Computed values

| Crystal | Space group | System | lab value | Method | Remark | Result |
|---|---|---|---|---|---|---|
| TaV2Ni6Hg3 | Cmmm | - | - | LDA | - | electronic DOS in a window of about ±0.4 eV centered on the Fermi energy 0.980 states/eV per atom |
| magnesium boronitride (Mg3BN3) | P4/mmm | - | - | LDA | - | me* 0.27 m0 |
| SrLaAg2Si2 | Pmma | - | - | SevenNet-l3i5 (machine-learned potential) | doubtful: it relaxed to a cell whose proportions differ from the given one's by over 8% | Voigt–Reuss–Hill shear modulus 26.62 GPa; Young's modulus (Voigt–Reuss–Hill average) 70.05 GPa; Voigt-Reuss-Hill Poisson ratio ν_VRH 0.316; longitudinal sound velocity vl (polycrystalline) 4.178 km/s; aggregate shear-wave velocity VS 2.167 km/s; Debye temperature from elastic constants 249.2 K |
| C4H5N3Se5 | P-1 | - | - | vdW-DF-C09 | - | me* 1.46 m0 |
| Sc3Al3WO12 | R3 | - | - | r²SCAN | doubtful | me* 5.55 m0 |
| GeAs2Te4 | R-3m | ε_[11-20] = +2%, uniaxial | - | HSE | - | computed energy band gap 0.26 eV |
| AgMnPO5 | P-1 | - | - | r²SCAN | - | formation energy from the elements -1.83 eV atom⁻¹ |
| A15 Cr3Rh | Pm-3n | - | band gap 0 eV (A15, a metal, no gap) | HSE | - | computed energy band gap 0.00 eV |
| Rb3KCu2P2 | Pm | - | - | HSE | - | formation energy from the elements -0.35 eV atom⁻¹ |
| Mg6MnO8 | Fm-3m | - | - | LDA | - | largest local magnetic moment (spin contribution) 2.700 μ_B |
| elemental selenium (Se) | C2/c | +0.5% (001) biaxial strain | unstrained Se (grey (trigonal), P3121): band gap 1.8 eV | r2SCAN+D3(BJ) | - | computed energy band gap 1.11 eV |
| fluorotribromomethane (CBr3F) | Pnma | - | a = 8.493, b = 9.644, c = 6.227 Å (1.5 K, powder neutron diffraction, on the paper's own axes) | r2SCAN+D3(BJ) | - | cell length a 8.525 Å; length of lattice vector b 9.709 Å; cell length c 6.301 Å; ρ_calc 3.448 g/cm³; average nearest-neighbour interatomic distance 1.700 Å |